Calculated properties

When NaCl-type NaH is calculated with DFT-PBEsol, the lattice constant a is 4.792 Å. In experiments on it, a = 4.89 Å (rock salt).

When monoclinic HfO2 (P21/c) is calculated with MACE-MPA-0 (machine-learned potential), the volume is 12 Å³/atom. In the lab, it shows a volume of 11.53 Å³/atom (diffraction).

We ran DFT-PBEsol on the point defect Ga_Al in AlSc₂N₃ (No. 11) (1/4 substitution) and found that its calculated widest gap near the Fermi level is 0.347 eV and its calculated gap between filled and empty levels is 0.347 eV.

When Nb₂CSn MAX phase is calculated with optB88-vdW, the density of states within about 0.4 eV of the Fermi level is 0.497 states/eV per atom.

When a (010)-oriented surface of GaInS₂Te (No. 44) (film 15.0 angstroms in thickness) is calculated with SevenNet-0 (machine-learned potential), the surface energy is 0.3 J/m2.

When an atomically thin sheet of 1T-TiSe₂ (thickness 1 layer) is calculated with DFT-PBE, the work function is 5.3 eV.

We ran PBE+U on a (010)-oriented surface of CoLiF₄ (No. 14) (film 4.8 angstroms in thickness) (remark: not the ground state) and found that its largest spin moment on one atom is 3.213 μB.

We ran PBE+D3(BJ) on Ge₂RhVTe₆ (No. 146) and found that its lattice constant a is 6.872 Å, its lattice constant c is 18.96 Å, its density is 6.840 g/cm³, its mean distance to the nearest neighbour is 2.595 Å and its mean spacing of the layers is 6.321 Å.